According to revTPSS, M'-DyTaO₄ has a total magnetic moment per atom of 0.83 μB/atom.
At the r2SCAN meta-GGA level, CoNbO4 (C2/m) shows a total magnetic moment per atom of 0.00 μB/atom.
According to DFT (PBEsol), CdCu₂O₃ (P3m1, no. 156) (+1.6% biaxial (0001) strain at constant perpendicular cell length) has a total magnetic moment per atom of 0.10 μB/atom.
According to r2SCAN meta-GGA, bcc Fe has a total magnetic moment per atom of 2.67 μB/atom. Experiment gives it a saturation moment per atom of 2.22 μB (magnetization).
According to mBJ, R-phase BiFeO₃ (+3.6% biaxial (0001) strain at constant perpendicular cell length) has a total magnetic moment per atom of 0.00 μB/atom. When BiFeO3 (perovskite) is measured, the saturation moment per atom is 0.01 μB (in a saturating field, 5 K, weak ferromagnetism of canted antiferromagnet, epitaxial film, SQUID magnetometry).
At the r2SCAN meta-GGA level, NbV₃O₈ (Cm, no. 8) shows a total magnetic moment per atom of 0.33 μB/atom.
According to r2SCAN meta-GGA, Cu₆FeGeS₈ (F4̄3m, no. 216) (-2.4% isotropic strain within the (001) plane) has a total magnetic moment per atom of 0.16 μB/atom.
At the DFT (PBE) level, Fe₄Ti₄Ge₅Sn₂ (Fmm2, no. 42) shows a total magnetic moment per atom of 0.20 μB/atom.
According to DFT-LDA, CrWN₂ (P6̄m2, no. 187) has a total magnetic moment per atom of 0.00 μB/atom.
At the DFT (PBEsol) level, CrW₂CN₂ (Imm2, no. 44) (keeping the CrNb₂CN₂ lattice) shows a total magnetic moment per atom of 0.40 μB/atom.
According to LAK, spinel MnFe₂O₄ (Fd3̄m, no. 227) has a total magnetic moment per atom of 0.71 μB/atom. Measurements on it find a saturation moment per atom of 0.657 μB (spinel, approximate).
At the PBE+U level, V₂CrO₃F₃ (P2₁, no. 4) shows a total magnetic moment per atom of 0.78 μB/atom.
At the DFT (PBE) level, BiRuFe2O6 (R3) (at 2.5 GPa) (remark: not the ground state) shows a total magnetic moment per atom of 0.83 μB/atom.
At the PW91 level, FeCuZnAl (P4mm) (at 8 GPa) shows a total magnetic moment per atom of 0.48 μB/atom.
At the r2SCAN meta-GGA level, CoPdGe (P3m1, no. 156) shows a total magnetic moment per atom of 0.48 μB/atom.
According to r2SCAN meta-GGA, Pb₂CoZnS₄ (P4/mmm, no. 123) has a total magnetic moment per atom of 0.26 μB/atom.
At the DFT-LDA level, NiAs-type CrTe (remark: not the ground state) shows a total magnetic moment per atom of 0.00 μB/atom. In experiments on it, the saturation moment per atom is 1.25 μB (0 K).
At the DFT (PBEsol) level, CdCuO₂ (P3m1, no. 156) shows a total magnetic moment per atom of 0.07 μB/atom.
According to DFT-LDA, WC-type VC has a total magnetic moment per atom of 0.00 μB/atom.
According to DFT-LDA, MnFe (Pm3̄m, no. 221) (-3% strain applied along the [111] axis) has a total magnetic moment per atom of 1.45 μB/atom.
According to PBE+U, Gd3LaB24 (P4/mmm) has a total magnetic moment per atom of 0.76 μB/atom.
At the DFT (PBE) level, a 2D form of NiO (in-plane εxx = εyy = -1%) shows a total magnetic moment per atom of 0.53 μB/atom.
According to r2SCAN+rVV10, Co2PF (R3m) has a total magnetic moment per atom of 0.66 μB/atom.
According to DFT (PBEsol), Ba₂FeVO₆ (Pmm2, no. 25) (-3% isotropic strain within the (100) plane) has a total magnetic moment per atom of 0.36 μB/atom.